Simulation summary

[RPBE] ScN in Fm-3m: unit-cell parameter a = 4.544 Å; vs observed: a = 4.509 Å (diffraction)
[r2SCAN+rVV10] perovskite superlattice with BaTiO3 and BaZrO3 layered parallel to the (001) plane, 3:1 layering, zero stress, Pmc21, pc axes labelled a ≤ b (remark: not checked against measurements): unit cell parameter a = 4.105 Å, cell parameter along the b axis = 4.105 Å, c = 3.993 Å, volume per f.u. = 67.30 Å³, average M–X–M angle between connected octahedra = 171.6 °, maximum lattice angle deviation from 90° = 0.4 °
[DFT (LDA)] rutile TiO2 with 1 Er_Ti and 1 H_i per 16-f.u. cell, lowest-energy configuration found, relaxed to zero stress, space group P1, parent rutile axes with a ≤ b (remark: not checked against measurements; the rutile cell can't hold a distortion that may lower it): unit cell parameter a = 4.532 Å, cell parameter along the b axis = 4.631 Å, c = 2.956 Å, volume per f.u. = 31.02 Å³, maximum lattice angle deviation from 90° = 0.8 °
[DFT-r2SCAN] layered hexagonal (held flat) AlN with Zn on 16.7% of the cation sites and Zr on 16.7% of the cation sites, clamped to the wurtzite phase's (0001) plane at +2% biaxial strain, one quasi-random Al32Zn8Zr8N48 cell (remark: not checked against measurements): a lattice parameter = 3.290 Å, lattice parameter c = 4.540 Å